MnGe (space group P6_3/mmc); DFT (r2SCAN); calculated density 6.50 g cm⁻³; formation energy ΔE_cp relative to the most competing phases 30 meV/atom; cohesive energy 3.68 eV atom⁻¹; density of states at the Fermi energy 0.27 per eV per atom
Cu2MgTcO4 (space group C2/c); DFT (r2SCAN); magnetic moment 0.00 μB per atom
Ta7HgS2 (space group P4/mmm); r²SCAN+rVV10; mean atomic volume 18.6 Å^3/atom
anti-NiAs-type CrH, no spin; DFT (r2SCAN); theoretical electronic band gap 0.00 eV
CsRaF3 (space group R3c); DD-r²SCANH with spin-orbit coupling; theoretical electronic band gap 9.53 eV
NiOsO4 (space group I41md); r²SCAN+U; maximum local moment m_max 1.57 μ_B; saturation magnetization 0.01 T; absolute value of the spin polarization at E_F 22 %
Tl2HgSb2Te5 (space group P3m1); r²SCAN+rVV10; calculated density 7.34 g cm⁻³; formation energy ΔE_cp relative to the most competing phases 19 meV/atom; cohesive energy 2.56 eV atom⁻¹
CoFeF6 (space group P2/m), element: Co; r²SCAN+U+V; average U value from linear response theory with r²SCAN 6.09 eV; average intersite interaction V with the ligands from r2SCAN linear-response theory 1.54 eV
TbCd3 (space group Cmcm); DFT (PBE); mean atomic volume 24.0 Å^3/atom [measured: volume = 23.16 Å³/atom (diffraction)]
BaCo2(PO4)2·H2O (space group C2); r²SCAN+U; theoretical smallest valence-to-conduction band separation at the same k-point 3.80 eV
K2Hf4O9 (space group R-3m); DFT (r2SCAN); magnetic moment 0.00 μB per atom
GdCu2I4Br (space group I4/m); r²SCAN+rVV10; calculated density 5.58 g cm⁻³; formation energy ΔE_cp relative to the most competing phases 60 meV/atom; cohesive energy 3.40 eV atom⁻¹
Mn2Pd4ZnGa (space group Cmmm); DFT (PBE); magnetic moment 0.00 μB per atom
Zn(OH)2 (space group Cmc2_1); r²SCAN+rVV10; calculated density 4.08 g cm⁻³; formation energy ΔE_cp relative to the most competing phases 29 meV/atom; cohesive energy 3.69 eV atom⁻¹ [measured: Zn(OH)2 (P212121): density = 3.03 g/cm³]
La(CN2)F (space group Cmcm); DFT (r2SCAN); calculated density 4.95 g cm⁻³; formation energy ΔE_cp relative to the most competing phases -18 meV/atom; cohesive energy 6.30 eV atom⁻¹
YScS3 (space group Pnma); HSEsol; magnetic moment 0.00 μB per atom